Compound; Symmetry; System; Functional; Remark; Result; measured
spinel FeCr2O4; -; -; r2SCAN+rVV10; -; length of lattice vector a 8.328 Å; a = 8.379 Å (chromite)
monoclinic GaTe; -; -; BEEF-vdW; without LO-TO splitting; top zone-centre optical mode 262 cm⁻¹; highest zone-centre phonon 283.8 cm⁻¹ (monoclinic, angle-resolved polarized Raman)
diaoyudaoite (NaAl11O17); -; -; LAK; -; "C33 278 GPa; C44 41.4 GPa; C66 107 GPa"; C33 245 GPa (beta alumina, single crystal, inelastic neutron scattering), C44 50 GPa (beta alumina, single crystal, inelastic neutron scattering), C66 108 GPa (beta alumina, single crystal, optical interferometry)
Cs2Cd3Te4; Ibam; after r2SCAN+rVV10 structural relaxation; r2SCAN0; -; computed E_g^dir 3.44 eV; band gap 2.45 eV (single crystal, direct, undoped)
delafossite PdCrO2; -; -; BEEF-vdW; -; ΔH_f -1.4 eV/atom; -
B1 GdAs; -; -; PBE+D3; -; Gd spin moment 6.94 μB; -
chalcopyrite ZnSiP2; I-42d; -; LAK; -; "shear modulus of a randomly oriented polycrystal 62.4 GPa; polycrystalline Young's modulus E 153 GPa; Poisson's ratio (polycrystalline average) 0.225; C11 152 GPa; C12 59.7 GPa; C13 65.1 GPa"; -
magnetite (Fe3O4); Fd-3m; -; BEEF-vdW; -; Fe spin moment 3.49 μB; ordered moment 3.7 μB (powder, for Fe, 298 K, B (octahedral) site, room temperature uncertain)
Ba2V2Te2O11; P21/m; -; r2SCAN0; -; ΔH_f -2.3 eV/atom; -
delafossite CuGaO2; R-3m; -; RPBE; -; "length of lattice vector a 3.050 Å; c lattice constant 17.469 Å"; a = 2.977, c = 17.171 Å (delafossite)
Cd4As2I3; Pa-3; -; HSE06, corrected for spin-orbit coupling; -; ΔH_f -0.4 eV/atom; -
B2 ScIr; -; -; PET-OMat (a learned potential that was trained on PBE), at its own relaxed structure and not DFT's; -; V/N 17 Å³ per atom; volume 16.48 Å³/atom (diffraction)
EuCdGeS4; Ama2; r2SCAN-optimized structure; r2SCANh; -; computed energy band gap 1.4 eV; band gap 2.5 eV (orthorhombic)
tetragonal Zn3P2; -; r2SCAN-optimized structure; G0W0@r2SCAN; -; computed energy band gap 1.2 eV; band gap 1.5 eV (tetragonal, direct)
CsCl-type ScAl; -; -; HSE06; -; ΔH_f -0.5 eV/atom; -
GdCd4O(BO3)3; Cm; -; GGA-PBEsol; in its own antiferromagnetic order; magnetic moment per atom 0.0 μB/atom; -
NiSO4; Cmcm; -; BLYP; -; "length of lattice vector a 5.243 Å; lattice constant b 8.075 Å; c lattice constant 6.557 Å"; a = 5.155, b = 7.842, c = 6.338 Å (diffraction, on the paper's own axes)
La2ZrS5; Pnma; -; r2SCAN+D4; -; "length of lattice vector a 11.534 Å; lattice constant b 8.216 Å; c lattice constant 7.413 Å"; a = 11.478, b = 8.201, c = 7.38 Å (100 K, diffraction, on the paper's own axes)
InI; Cmcm; -; r2SCAN+D3; of the electrons alone, at long wavelengths; "n 2.98; n_max − n_min 0.249"; -
tetragonal ZnF2; -; r2SCAN-optimized structure; r2SCAN with independent particles and r2SCAN's gap, at 589 nm; -; "n 1.57; n_max − n_min 0.0275"; refractive index 1.497 (rutile, single crystal)
SrSn2Se4; Fdd2; after r2SCAN+rVV10 structural relaxation; B3LYP; it relaxed far from the starting structure; computed E_g^dir 2.34 eV; -
YGa2; P6/mmm; -; rVV10; -; V/N 21 Å³ per atom; volume 21.10 Å³/atom (diffraction)
K2Cd(CN)4; Fd-3m; -; MS2; -; V/N 24 Å³ per atom; volume 24.06 Å³/atom (diffraction)
CeSn3; Pm-3m; -; GGA-PBEsol; -; "C33 105 GPa; C44 46.4 GPa; C66 46.4 GPa"; -